Simulation summary

C$_6$H$_8$Cl$_2$N$_2$Pd (P2/c) was studied in r2SCAN+rVV10, where its volume equals 11 Å³/atom. Experiment gives it a volume of 11.60 Å³/atom (296 K, diffraction).

Mn$_2$HfTeO$_8$ (Cmmm) (moments aligned ferromagnetically) was studied in HSE06 hybrid DFT, where its largest spin moment on one atom equals 3.316 μB.

RbSeO2F (P21/m) was studied in r2SCAN meta-GGA, where its formation energy equals -1.7 eV/atom.

C$_{10}$H$_4$Br$_4$N$_2$ (Cc) (under 4 GPa pressure) was studied in HSE06+D3(BJ), where its calculated smallest direct gap equals 3.970 eV.

Within PET-OMat-S (machine-learned potential), CaZr$_4$N$_5$ (I4/m) is found to have a shear modulus (Hill average) of 142.7 GPa, a Young's modulus (Hill average) of 348.2 GPa, an elastic constant C11 of 421.3 GPa, an elastic constant C12 of 107.6 GPa, an elastic constant C13 of 93.90 GPa and an elastic constant C33 of 432.9 GPa.

ZrNi$_5$Ag$_2$ (I4/mmm) was studied in MACE-MPA-0 (machine-learned potential), where its formation energy equals -0.1 eV/atom.

Within PBEsol+DMFT, VFeNi$_2$ (P4/mmm) is found to have a largest lasting moment of a d shell in the paramagnet of 0.656 μB, a largest instantaneous moment of a d shell of 1.895 μB and a mass enhancement of the quasiparticles of 1.698.

Within HSE06 hybrid DFT, cubic calcium stannate is found to have a calculated band gap of 3.6 eV. In experiments on CaSnO3 (Pnma), the band gap is 4.6 eV (powder, diffuse reflectance).